Simulation summary

* Pb5HgS6 (C2/m): HSE06 calculated direct band gap 1.450 eV
* BiTaO4 (P-4m2, no. 115): WC calculated direct band gap 1.310 eV [experiment: BiTaO4 (P-1): band gap 3.06 eV (powder, UV-vis diffuse reflectance)]